SnPbTe$_2$ in P4/mmm, tetragonal; PBEsol; bulk modulus B: 47 GPa
wurtzite gallium(III) nitride, -3% uniaxial strain along [0001]; r²SCANh; theoretical E$_{gap}$: 3.14 eV; vs expt.: unstrained GaN (hexagonal, P63mc): band gap = 3.44 eV (298 K)
2H-CuInO2 in P63/mmc, at 8 GPa; GW (G0W0 from PBE); theoretical E$_{gap}$: 1.72 eV
NiCu2Pt in F-43m; EAM (force field) (remark: without LO-TO splitting); highest-frequency Γ mode without LO–TO splitting: 240 cm⁻¹
diamond (carbon), +1.6% uniaxial strain along [001], other dimensions held; PBE0@PBE; theoretical E$_{gap}$: 5.66 eV; vs expt.: unstrained C (diamond, Fd-3m): band gap = 5.3 eV (298 K)
AlBPSb in P3m1, trigonal, at 3 GPa; PBEsol; volume: 18.7 Å^3/atom
magnesium phosphide in P$\bar{3}$m1, trigonal; HSE06@PBE; theoretical lowest direct bandgap: 2.606 eV; vs expt.: Mg3P2 (Ia-3): band gap = 1.6 eV (approximate value)
L12 PdCu$_3$, +0.8% biaxial strain in the (001) plane; r2SCAN; out-of-plane (c-axis) ρλ product: 8.120 10⁻¹⁶ Ω m²; E$_{strained}$ − E$_{unstrained}$: 0.741 meV/atom; mean biaxial stress (tension positive): 1.161 GPa
HfTiC in R3m, rhombohedral; PET-OMat-S (machine-learned potential); enthalpy of formation: -0.66 eV atom⁻¹
CaCu5-type YCu$_5$; PBEsol; volume: 14.3 Å^3/atom; vs expt.: volume = 14.81 Å³/atom (diffraction)
gold in Fm$\bar{3}$m, cubic, at 6 GPa; r2SCAN; volume: 17.2 Å^3/atom; vs expt.: Au (Fm-3m) at ambient pressure: volume = 16.96 Å³/atom (diffraction)
C15 CaNi$_2$ in Fd$\bar{3}$m, cubic; PBE; volume: 15.6 Å^3/atom
GaAlN$_2$ in R3m, rhombohedral; PBEsol on HSE06 bands + SOC; directionally averaged electron mobility at 300 K: 1312 cm2/V·s; μ$_n$ (⊥ c, T = 300 K): 1306 cm2/V·s; μ$_e$ along c at 300 K: 1325 cm2/V·s; electron mobility μ$_e$ in the loading direction at T = 300 K: 1306 cm2/V·s; average electron mobility perpendicular to the stress at 300 K: 1316 cm2/V·s; μ$_h$ (300 K, directional average): 60.85 cm2/V·s; vs expt.: Al0.5Ga0.5N (alloy, P63mc): electron mobility = 74 cm²/(V s) (film, 4.4e+18 carriers per cm³, n-type, Si-In co-doped); Al0.5Ga0.5N (alloy, wurtzite, P63mc): hole mobility = 2.7 cm²/(V s) (film, 2.2e+17 carriers per cm³, p-type, Mg-doped, on AlN/sapphire template)
Sc$_6$InSnC$_2$ in Fm$\bar{3}$m, cubic; LDA; density of electronic states g(E) within roughly 0.4 eV on either side of the Fermi level: 0.345 states/eV per atom; energy of mixing ΔE$_{mix}$ (reference states: Sc$_3$InC and Sc$_3$SnC, both in space group Pm$\bar{3}$m): -12.37 meV/atom
NbMo$_2$Al in P4/mmm, tetragonal; r2SCAN; intrinsic resistivity at 300 K: 35.1 uOhm cm
brucite MgH2O2 in P-3m1, +3% biaxial strain in the (0001) plane, other dimensions held; PBE+D3(BJ); E$_{strained}$ − E$_{unstrained}$: 8.154 meV/atom; mean biaxial stress (tension positive): 5.602 GPa
In$_3$AlAs$_4$ in P$\bar{4}$m2, tetragonal; HSE06@PBE; theoretical E$_{gap}$: 0.80 eV
L12 AuCu$_3$ in Pm$\bar{3}$m, cubic, at 12 GPa; SCAN; density of electronic states g(E) within roughly 0.2 eV on either side of the Fermi level: 0.247 states/eV per atom
diamond cubic tin, -1% uniaxial strain along [111]; r2SCAN (remark: without LO-TO splitting); highest-frequency Γ mode without LO–TO splitting: 190 cm⁻¹; vs expt.: Sn (diamond cubic (alpha-Sn), Fd-3m): highest zone-centre phonon = 198 cm⁻¹ (film, 300 K, Raman spectroscopy)
CsCl-type LiAg in Pm$\bar{3}$m, cubic; PBEsol; density of electronic states g(E) within roughly 0.2 eV on either side of the Fermi level: 0.303 states/eV per atom
bcc sodium, at 6 GPa; PBEsol; density of electronic states g(E) within roughly 0.2 eV on either side of the Fermi level: 0.371 states/eV per atom; Fermi velocity averaged over the Fermi surface: 11.59 10⁵ m/s; G$_{Hill}$: 5.58 GPa; polycrystalline Young's modulus (Hill): 15.67 GPa; C$_{11}$: 29.17 GPa; C$_{12}$: 25.80 GPa; vs expt.: Na (Im-3m) at ambient pressure: shear modulus = 2.53 GPa, C11 = 7 GPa (single crystal, 300 K); Na (bcc, Im-3m) at ambient pressure: Young's modulus = 6.8 GPa, C12 = 6.47 GPa (single crystal, 299 K, adiabatic)
Mo$_3$Ni in Pm$\bar{3}$m, cubic; PET-OMAD-S (machine-learned potential); bulk modulus B: 256 GPa
AlBP$_2$ in P3m1, trigonal, +1% biaxial strain in the (11-20) plane, other dimensions held; PBEsol (remark: doubtful: the gap is so narrow that the bands may be inverted); electron effective mass: 0.28 m₀
Ag in Fm-3m, +3% shear strain between [001] and [110]; PBEsol; intrinsic resistivity at 300 K: 1.6 uOhm cm; vs expt.: unstrained Ag (cubic, Fm-3m): resistivity = 1.59 μΩ cm (293 K)
ZnTe in F-43m; PW91; theoretical E$_{gap}$: 1.29 eV; vs expt.: band gap = 2.39 eV (2 K)
MoZrN$_2$ in P4/nmm, tetragonal; r2SCAN; density of electronic states g(E) within roughly 0.2 eV on either side of the Fermi level: 0.673 states/eV per atom
hcp hafnium in P6$_3$/mmc, hexagonal; PET-OMAD-S (machine-learned potential); bulk modulus B: 95 GPa; vs expt.: bulk modulus = 109 GPa
potassium hydride in Fm$\bar{3}$m, cubic; PBE (remark: without LO-TO splitting); highest-frequency Γ mode without LO–TO splitting: 436 cm⁻¹
cubic Laves phase CaIr$_2$; optB86b-vdW; volume: 17.8 Å^3/atom
zinc-blende BeSe in F-43m, +1.2% uniaxial strain along [110]; MACE-MPA-0 (machine-learned potential); E$_{strained}$ − E$_{unstrained}$: 0.969 meV/atom; axial stress under uniaxial loading (tensile positive): 1.448 GPa
zirconium monosulfide in P4/nmm, tetragonal; PBEsol; lattice constant a: 3.579 Å; unit cell dimension c: 5.397 Å; crystallographic density D$_x$: 5.922 g/cm³; nearest-neighbor distance averaged over all atoms: 2.591 Å; vs expt.: a = 3.55, c = 6.31 Å (diffraction)
Li$_8$ICl$_7$ in Fm$\bar{3}$m, cubic; r2SCAN; enthalpy of formation: -1.97 eV atom⁻¹